C2H6SeSCl2 (P21): calculated and measured properties

Volume. Calculations give 13.96 Å³/atom with r2SCAN+D3(BJ), 13.79 Å³/atom with r2SCAN+rVV10, 14.01 Å³/atom with rVV10 and 14.46 Å³/atom with HSE06+D3. In the lab it is 13.97 Å³/atom (100 K, diffraction).